Calculated properties

Calculations on Mg4Ru7As6 (Im-3m) with DFT-PBE yield a highest magnetic moment on any atom of 0.27 Bohr magnetons, a magnetisation μ_0M of 0.08 T, an absolute spin polarisation at the Fermi level of 72 % and an E(lowest non-FM order) − E(FM) of 7 meV per magnetic atom. With r2SCAN+U, we obtain for monoclinic nickel cobalt chloride (NiCoCl4) (P2/m) a highest magnetic moment on any atom of 2.66 Bohr magnetons, a magnetisation μ_0M of 0.10 T and an E(lowest non-FM order) − E(FM) of -32 meV per magnetic atom. Calculations on GdBiTe (P4/nmm) with DFT (r2SCAN) yield a highest magnetic moment on any atom of 7.09 Bohr magnetons, a magnetisation μ_0M of 0.00 T, an absolute spin polarisation at the Fermi level of 0.0 % and an E(lowest non-FM order) − E(FM) of -7 meV per magnetic atom. Calculations on hexagonal chromium iridium boride (CrIr3B) (P6_3/mmc) with DFT (r2SCAN) yield a highest magnetic moment on any atom of 2.76 Bohr magnetons, a magnetisation μ_0M of 0.00 T, an absolute spin polarisation at the Fermi level of 0.0 % and an E(lowest non-FM order) − E(FM) of -67.6 meV per magnetic atom. Calculations on monoclinic H2MgO4V (P2_1/c) with r2SCAN+D3 yield a highest magnetic moment on any atom of 0.83 Bohr magnetons, a magnetisation μ_0M of 0.18 T and an E(lowest non-FM order) − E(FM) of 0.0 meV per magnetic atom. Calculations on monoclinic CeGeKSe4 (P2_1) with DFT (r2SCAN) yield a highest magnetic moment on any atom of 1.02 Bohr magnetons, a magnetisation μ_0M of 0.06 T and an E(lowest non-FM order) − E(FM) of -3 meV per magnetic atom. Calculations on Cr3Se4 (C2/m) with DFT-PBE yield a highest magnetic moment on any atom of 3.07 Bohr magnetons, a magnetisation μ_0M of 0.00 T, an absolute spin polarisation at the Fermi level of 0.0 % and an E(lowest non-FM order) − E(FM) of -27 meV per magnetic atom. When it is measured, the ordered moment is 4 μB (for Cr, 4.2 K, Cr I site). With DFT (r2SCAN), we obtain for hexagonal neodymium manganese germanide (NdMn6Ge6) (P6/mmm) (remark: 4f moments left out; the magnetic order is undecided) a highest magnetic moment on any atom of 2.51 Bohr magnetons, a magnetisation μ_0M of 0.00 T, an absolute spin polarisation at the Fermi level of 0.0 % and an E(lowest non-FM order) − E(FM) of -14 meV per magnetic atom. With r2SCAN+U, we obtain for rhombohedral rubidium nickel palladium fluoride (Rb5Ni2Pd3F15) (R-3m) a highest magnetic moment on any atom of 1.69 Bohr magnetons, a magnetisation μ_0M of 0.00 T and an E(lowest non-FM order) − E(FM) of -287 meV per magnetic atom. With DFT (r2SCAN), we obtain for tetragonal Eu-Lu-Al compound Eu2Lu4Al5 (I4/mmm) a highest magnetic moment on any atom of 6.98 Bohr magnetons, a magnetisation μ_0M of 0.66 T, an absolute spin polarisation at the Fermi level of 6 % and an E(lowest non-FM order) − E(FM) of 0.0 meV per magnetic atom. Calculations on filled skutterudite As12Fe4La (Im-3) with DFT (r2SCAN) yield a highest magnetic moment on any atom of 0.37 Bohr magnetons, a magnetisation μ_0M of 0.04 T, an absolute spin polarisation at the Fermi level of 97 % and an E(lowest non-FM order) − E(FM) of 4 meV per magnetic atom. When it is measured, the saturation moment per atom is 0.0071 μB (filled skutterudite, polycrystal). Calculations on NaYMn2O6 (R32) with DFT (r2SCAN) yield a highest magnetic moment on any atom of 2.39 Bohr magnetons, a magnetisation μ_0M of 0.00 T and an E(lowest non-FM order) − E(FM) of -45 meV per magnetic atom. With DFT (r2SCAN), we obtain for tetragonal iron rhodium phosphide (Fe2RhP) (I-4) a highest magnetic moment on any atom of 2.68 Bohr magnetons, a magnetisation μ_0M of 1.25 T, an absolute spin polarisation at the Fermi level of 33 % and an E(lowest non-FM order) − E(FM) of 23.3 meV per magnetic atom. With DFT (r2SCAN), we obtain for cubic Sc-Ni-Au compound ScNi4Au (F-43m) (remark: the magnetic order is undecided) a highest magnetic moment on any atom of 0.38 Bohr magnetons, a magnetisation μ_0M of 0.19 T, an absolute spin polarisation at the Fermi level of 61 % and an E(lowest non-FM order) − E(FM) of 1 meV per magnetic atom. Calculations on triclinic Al3H12O12V (P1) with r2SCAN+rVV10 (remark: the magnetic order is undecided) yield a highest magnetic moment on any atom of 1.53 Bohr magnetons. With DFT (r2SCAN), we obtain for La3Re2O10 (C2/m) a highest magnetic moment on any atom of 0.16 Bohr magnetons, a magnetisation μ_0M of 0.00 T and an E(lowest non-FM order) − E(FM) of -4 meV per magnetic atom. With r2SCAN+U, we obtain for triclinic Fe3Li5O10Si2 (P-1) a highest magnetic moment on any atom of 3.93 Bohr magnetons, a magnetisation μ_0M of 0.00 T and an E(lowest non-FM order) − E(FM) of -77.3 meV per magnetic atom. With r2SCAN+U, we obtain for Li3FePdO5 (P21/m) a highest magnetic moment on any atom of 3.86 Bohr magnetons, a magnetisation μ_0M of 0.00 T and an E(lowest non-FM order) − E(FM) of -41 meV per magnetic atom. With r2SCAN+rVV10, we obtain for orthorhombic manganese antimonide (MnSb2) (I2_12_12_1) a highest magnetic moment on any atom of 4.33 Bohr magnetons, a magnetisation μ_0M of 0.00 T and an E(lowest non-FM order) − E(FM) of -51 meV per magnetic atom. As measured, MnSb2 (Pnnm) has an ordered moment of 2.7 μB (for Mn, 4 K, powder neutron diffraction). Calculations on hexagonal protactinium beryllium germanide (PaBeGe) (P6_3/mmc) with DFT (r2SCAN) (remark: the magnetic order is undecided) yield a highest magnetic moment on any atom of 0.55 Bohr magnetons, a magnetisation μ_0M of 0.16 T, an absolute spin polarisation at the Fermi level of 9 % and an E(lowest non-FM order) − E(FM) of 3 meV per magnetic atom. With DFT (r2SCAN), we obtain for hexagonal Th-Fe-Co compound ThFe2Co3 (P6/mmm) a highest magnetic moment on any atom of 2.78 Bohr magnetons, a magnetisation μ_0M of 1.22 T, an absolute spin polarisation at the Fermi level of 45 % and an E(lowest non-FM order) − E(FM) of 94 meV per magnetic atom. With r2SCAN+U, we obtain for CsV2F6 (Imma) a highest magnetic moment on any atom of 2.02 Bohr magnetons, a magnetisation μ_0M of 0.40 T, an absolute spin polarisation at the Fermi level of 100 % and an E(lowest non-FM order) − E(FM) of 15 meV per magnetic atom. Calculations on triclinic sodium nickel ruthenium oxide (NaNiRuO4) (P-1) with DFT (r2SCAN) (remark: the magnetic order is undecided) yield a highest magnetic moment on any atom of 1.41 Bohr magnetons, a magnetisation μ_0M of 0.00 T and an E(lowest non-FM order) − E(FM) of -124 meV per magnetic atom. With DFT (r2SCAN), we obtain for tetragonal lithium manganese nickel phosphide (Li3Mn2NiP3) (P4/nmm) a highest magnetic moment on any atom of 3.51 Bohr magnetons, a magnetisation μ_0M of 0.00 T, an absolute spin polarisation at the Fermi level of 0.0 % and an E(lowest non-FM order) − E(FM) of -413 meV per magnetic atom.